First-principles data

At the PET-OMat-S (machine-learned potential) level, TaLuP2Cl2 (space group #166) shows a volume of 21 Å³/atom.

At the DFT-PBEsol level, Mo7Ag (space group C2/m) shows a volume of 15 Å³/atom.

According to DFT-PBEsol, GaCuCd4O6 (space group #10) has a volume of 12 Å³/atom.

According to AM05, Al3As2Sb (space group #119) (uniaxial strain ε = +1.5% along [001]) has a volume of 25 Å³/atom.

In experiments on Ag (P63/mmc), the volume is 17.81 Å³/atom (diffraction). According to DFT-PBE, hcp elemental silver has a volume of 18 Å³/atom.

At the MACE-MPA-0 (machine-learned potential) level, GePbCSn (space group #156) shows a volume of 23 Å³/atom.

In experiments on InGaO3 (P63/mmc), the volume is 11.42 Å³/atom (diffraction). According to MACE-MPA-0+D3(BJ) (machine-learned potential), InGaO3 (space group R3c) has a volume of 11 Å³/atom.

According to PW91, Zr2GeSiO8 (space group #82) (uniaxial strain ε = -1.2% along [110]) has a volume of 10 Å³/atom.

According to DFT-r2SCAN, ordered Ga0.4Al0.6P (space group #160) has a volume of 20 Å³/atom.

According to DFT-PBE, ordered PtSi0.25Ge0.75 (space group #6) has a volume of 18 Å³/atom.

According to MACE-MPA-0 (machine-learned potential), Al6N5P (space group #8) (ε_biax = -2% in the (001) plane) has a volume of 12 Å³/atom.

At the SevenNet-l3i5 (machine-learned potential) level, NbTi2Zr2N5 (space group #71) (pressurized to 16 GPa) shows a volume of 10 Å³/atom.

According to DFT-PBEsol, ordered AlP0.5Sb0.5 (space group #160) (pressurized to 4 GPa) has a volume of 23 Å³/atom.

At the DFT (LDA) level, PbZnTe2 (space group P3m1) shows a volume of 34 Å³/atom.

At the DFT-PBEsol level, ordered Hf0.5Zr0.5C (space group #166) shows a volume of 12 Å³/atom.

As measured, RbBr (Fm-3m) has a volume of 40.65 Å³/atom (diffraction). According to DFT-PBEsol, CsCl-type RbBr (space group Pm-3m) has a volume of 34 Å³/atom.

According to PET-OMAD-S (machine-learned potential), Mo3TiC4 (space group #12) (ε_biax = -1% in the (001) plane) has a volume of 10 Å³/atom.

According to MACE-MPA-0 (machine-learned potential), Ta2HfZnO8 (space group #3) has a volume of 12 Å³/atom.

Experimentally, InTe (Fm-3m) at ambient pressure has a volume of 29.22 Å³/atom (diffraction). According to revPBE, tetragonal InTe (space group I4/mcm) (at 6 GPa) has a volume of 29 Å³/atom.

At the MACE-MPA-0 (machine-learned potential) level, K2NiF4-type RuBa2O4 (uniaxial strain ε = -1% along [100]) shows a volume of 16 Å³/atom.

According to DFT-PBEsol, ZrSi2CGe2 (space group P3m1) has a volume of 16 Å³/atom.

According to DFT-PBE, CuLiH2 (space group #166) (initial structure: R-3m) has a volume of 9 Å³/atom.

At the DFT-PBEsol level, Co8Ta3Ti (space group #115) shows a volume of 12 Å³/atom.

In the lab, BiSe (Fm-3m) shows a volume of 26.87 Å³/atom (diffraction). At the DFT-PBEsol level, bismuth monoselenide (space group #194) shows a volume of 27 Å³/atom.